## rhombohedral LaFeO3 (R-3c)
hybrid DFT (HSE06) results
average volume per atom: 12.1 A^3/atom
lab value: LaFeO3 (Pnma): volume 12.11 Å³/atom (diffraction)

## Pr3Ni4Ga4 (Immm)
DFT (r2SCAN) results
average volume per atom: 19.1 A^3/atom

## BaSrTi2O6 (P4/mmm)
r2SCANh results
average volume per atom: 12.2 A^3/atom

## Mn₂FeGeN (P4/mmm, tetragonal)
DFT (r2SCAN) results
average volume per atom: 12.2 A^3/atom

## Bi₃In₅Se₁₂ (Ia3̄d, cubic)
HSEsol results
average volume per atom: 27.3 A^3/atom

## Pt₃Cd (Pm3̄m, cubic)
DFT (r2SCAN) results
average volume per atom: 16.0 A^3/atom

## Li₄F₃ (R3̄m, rhombohedral)
r2SCAN+D4 results
average volume per atom: 9.5 A^3/atom

## gamma-nickel orthosilicate
r2SCAN+U+rVV10 results
average volume per atom: 9.3 A^3/atom
lab value: volume 9.30 Å³/atom (293 K, diffraction)

## RuGa₁₅Si₈Te₈ (C2, monoclinic)
r2SCAN+rVV10 results
average volume per atom: 25.2 A^3/atom

## Ag₃CuS₂ (I4₁/a, tetragonal)
DFT (r2SCAN) results
average volume per atom: 19.2 A^3/atom
lab value: Ag3CuS2 (I41/amd): volume 18.41 Å³/atom (diffraction)

## Y₃GeN₂ (P6₃/mmc, hexagonal), no spin
r2SCAN+rVV10 results
average volume per atom: 17.5 A^3/atom

## PdMo7Se16 (P1)
r2SCAN+rVV10 results
average volume per atom: 21.0 A^3/atom

## Lu2RuIr3 (P63/mmc)
DFT (r2SCAN) results
average volume per atom: 17.2 A^3/atom

## Fe₈Ni (C2/m, monoclinic)
DFT (r2SCAN) results
average volume per atom: 11.6 A^3/atom

## Mg₂Fe₂Ti₂VO₄(PO₄)₅ (P1, triclinic)
r2SCAN+U results
average volume per atom: 12.3 A^3/atom

## CaSc₅Pd₆ (P4/mmm, tetragonal)
DFT (r2SCAN) results
average volume per atom: 18.5 A^3/atom